According to GGA-PBE, HfWO4 (P4/mmm) has a D(E) averaged from about 0.2 eV below to about 0.2 eV above E_F of 0.672 states/eV per atom.

According to DFT-LDA, wurtzite CdSe (P63mc) has an average volume per atom of 27.0 Å³ per atom. As measured, it has a volume of 28.05 Å³/atom (diffraction).

According to PET-OMat-S (machine-learned potential), NbSi2C3 (I-4m2) (-3% uniaxial strain along [001]) has an average volume per atom of 11.7 Å³ per atom.

At the GGA-PBEsol level, YScInN3 (P3m1) (under uniaxial strain of -2% in the [0001] direction) shows an average volume per atom of 12.5 Å³ per atom.

At the GGA-PBE level, cubic perovskite BaMoO3 (Pm-3m) (remark: without LO-TO splitting) shows an ω_max(Γ) of 508 cm⁻¹.

At the PBE+U level, Rb2Ni2Ta4O13 (C2/m) shows a total magnetic moment per atom of 0.19 μB/atom.

At the r2SCAN+D3(BJ) level, α-tin monoxide ((100) biaxial strain, ε = +1.6%) shows a theoretical minimum direct band gap of 2.234 eV. Experimentally, unstrained SnO (P4/nmm) has a smallest direct gap of 2.27 eV.

At the r²SCAN level, MnFePt2 (Pmmm) (remark: doubtful: it includes the strain energy of another functional's geometry) shows an enthalpy of formation of -0.52 eV atom⁻¹.

According to r²SCAN, an isolated sheet of PbSe (lead selenide) (uniaxial strain ε_yy = -1%, y in-plane and ⊥ shortest lattice vector) (remark: without LO-TO splitting) has an ω_max(Γ) of 177 cm⁻¹.

At the GGA-PBEsol level, Li4TeO5 (P-1) shows a hole effective mass (harmonic mean over directions) of 2.323 m0.

According to PET-MAD-S 1.6 (machine-learned potential), Sb4SeTe5 (Cm) (remark: doubtful: it includes the strain energy of another functional's geometry) has an enthalpy of formation of -0.09 eV atom⁻¹.

At the PW91 level, MoP (molybdenum phosphide) (P63/mmc) shows a D(E) averaged from about 0.4 eV below to about 0.4 eV above E_F of 0.445 states/eV per atom.

At the GGA-PBEsol level, MoSi4C5 (P3m1) (under uniaxial strain of +1.6% in the [11-20] direction) shows an average volume per atom of 10.9 Å³ per atom.

At the GFN1-xTB (tight binding) level, Ge5Si7 (P3m1) (+2% uniaxial strain along [1-100], other dimensions held) shows an energy relative to the unstrained structure of 3.788 meV per atom and a stress along the uniaxial loading direction (positive for tension) of 2.590 GPa.

According to SCAN, ScCuMn2S4 (P4/mmm) has a D(E) averaged from about 0.2 eV below to about 0.2 eV above E_F of 0.210 states/eV per atom, a DOS spin polarization near E_F of -26.31 % and a max. atomic spin moment m_s of 3.842 μ_B.

At the r²SCAN level, KFeSe2 (C2/c) ((001) biaxial strain, ε = +2%) shows an average volume per atom of 29.1 Å³ per atom.

At the CHGNet 0.3.0+D3(BJ) (machine-learned potential) level, perovskite rubidium manganese fluoride (Pm-3m) ((001) biaxial strain, ε = +2.4%) shows an average volume per atom of 16.1 Å³ per atom.

At the GGA-PBEsol level, zinc-blende indium arsenide (-2.4% biaxial strain parallel to (001), zero out-of-plane strain) (remark: without LO-TO splitting) shows an ω_max(Γ) of 227 cm⁻¹. In the lab, unstrained InAs (F-43m) shows a highest zone-centre phonon of 217 cm⁻¹ (at room temperature, by Raman scattering).

According to r²SCAN, GaInSb2 (P3m1) (+2% biaxial strain in the (0001) plane) has a D(E) averaged from about 0.2 eV below to about 0.2 eV above E_F of 0.020 states/eV per atom.

According to GGA-PBE, CaLaAl8 (Cmmm) has a D(E) averaged from about 0.2 eV below to about 0.2 eV above E_F of 0.476 states/eV per atom.

According to CHGNet 0.3.0 (machine-learned potential), NaCl-type yttrium bismuthide has a G_H of 12.79 GPa, a Hill Young's modulus E_H of 35.16 GPa, an elastic constant C11 of 67.80 GPa, an elastic constant C12 of 36.40 GPa, an elastic constant C44 of 11.14 GPa and a Poisson's ratio (Voigt–Reuss–Hill average) of 0.375.

At the GGA-PBEsol level, HfNb2TiC4 (C2/m) shows a D(E) averaged from about 0.2 eV below to about 0.2 eV above E_F of 0.316 states/eV per atom.

According to PBE+D3(BJ), Li2PbGeS4 (I-4) ((001) biaxial strain, ε = -3%) has a CBM effective mass of 0.83 m0.

At the revPBE level, Ru2Rh (C2/c) shows an average volume per atom of 14.0 Å³ per atom.

At the DFT-LDA level, NiGaAs (F-43m) (keeping the NiSiAs lattice) shows a D(E) averaged from about 0.2 eV below to about 0.2 eV above E_F of 0.313 states/eV per atom, an average band velocity magnitude at E_F of 7.159 10⁵ m/s and a max. atomic spin moment m_s of 0.000 μ_B.

According to GGA-PBEsol, hexagonal lithium peroxide (P63/mmc) ((0001) biaxial strain, ε = -0.75%) has a CBM effective mass of 0.90 m0.

According to GGA-PBE, BaAg2SnSe4 (I222) has a theoretical E_gap of 0.19 eV. Experimentally, it has a band gap of 1.42 eV (orthorhombic).

According to PET-OMat-S (machine-learned potential), Sr2MgMoO6 (strontium magnesium molybdate) (I4/m) (under uniaxial strain of +2.4% in the [100] direction) (remark: without LO-TO splitting) has an ω_max(Γ) of 769 cm⁻¹.

According to r²SCAN, ReO3 (rhenium trioxide) (P6322) has a D(E) averaged from about 0.2 eV below to about 0.2 eV above E_F of 0.210 states/eV per atom.

According to AM05, MnFe2 (Fmmm) has a total magnetic moment per atom of 1.73 μB/atom.

According to SevenNet-0 (machine-learned potential), PbSnO2Te (I4mm) has an enthalpy of formation of -0.94 eV atom⁻¹.

According to rev-vdW-DF2, Co3Pt2Ni3 (P4mm) has a total magnetic moment per atom of 0.99 μB/atom.